DFT results

At the rVV10 level, HfZrSnSe6 (space group R3) shows a cell volume per atom of 26.6 Å³ per atom.

At the PET-OMat-S (machine-learned potential) level, VW3Ir4 (space group Imm2) shows a cell volume per atom of 15.0 Å³ per atom.

According to PET-MAD-S 1.6 (machine-learned potential), Ti3Zn2O (space group P4_132) has a cell volume per atom of 13.0 Å³ per atom.

At the LDA level, cubic KTO shows a cell volume per atom of 12.3 Å³ per atom. As measured, KTaO3 (Pm-3m) has a volume of 12.69 Å³/atom (298 K, diffraction).

According to GFN1-xTB (tight binding), W3S2 (space group I4/mmm) has a cell volume per atom of 16.5 Å³ per atom.

According to r²SCAN, LaO3 (space group Cmcm) has a cell volume per atom of 13.4 Å³ per atom.

At the SevenNet-l3i5+D3(BJ) (machine-learned potential) level, HfZrS4 (space group P2/m) shows a cell volume per atom of 22.2 Å³ per atom.

At the HSE06 level, Rb2Li4Ac2Bi3Sb (space group Cm) shows a cell volume per atom of 33.2 Å³ per atom.

According to r²SCAN, Fe2PtNi5 (space group Pbam) has a cell volume per atom of 11.6 Å³ per atom.

According to HISS, Hf5NbB4 (space group P4/m) has a cell volume per atom of 14.3 Å³ per atom.

According to MACE-MPA-0 (machine-learned potential), Cu9CoSb2 (space group P-3m1) has a cell volume per atom of 13.8 Å³ per atom.

At the r²SCAN level, LaAgOSe (space group P4/nmm) shows a cell volume per atom of 20.1 Å³ per atom.

According to PET-MAD-S 1.6 (machine-learned potential), Ti2NbZn3 (space group P4/mmm) has a cell volume per atom of 15.4 Å³ per atom.

According to PET-OMat-S (machine-learned potential), Mg5Ag6Cd (space group C2/m) has a cell volume per atom of 18.7 Å³ per atom.

At the r2SCAN+rVV10 level, Zr3ZnN (space group Cmcm) shows a cell volume per atom of 17.0 Å³ per atom.

At the PBEsol level, Cr2C (dichromium carbide) (space group I4/mcm) shows a cell volume per atom of 8.7 Å³ per atom.

At the PBEsol level, NaNbRhIn (space group F-43m) shows a cell volume per atom of 16.7 Å³ per atom.

At the HSEsol level, Ir4Ni5 (space group I4/mmm) shows a cell volume per atom of 11.8 Å³ per atom.

According to r²SCAN, arsenopyrite-type rhodium diantimonide has a cell volume per atom of 22.2 Å³ per atom. As measured, RhSb2 (P21/c) has a volume of 21.58 Å³/atom (diffraction).

At the PBEsol level, Sc2CrMnCSi2 (space group Cm) shows a cell volume per atom of 13.7 Å³ per atom.

At the r²SCAN level, RhCuSe4 (space group P2/m) shows a cell volume per atom of 20.7 Å³ per atom.

According to PET-OMat-S+D3(BJ) (machine-learned potential), Zn5SeTe4 (space group I-4) has a cell volume per atom of 27.0 Å³ per atom.

According to PBEsol, MoWGe2Si2 (space group Amm2) has a cell volume per atom of 14.1 Å³ per atom.

At the PET-MAD-S 1.6+D3(BJ) (machine-learned potential) level, SrAg2Te2 (space group I4/mmm) shows a cell volume per atom of 27.2 Å³ per atom.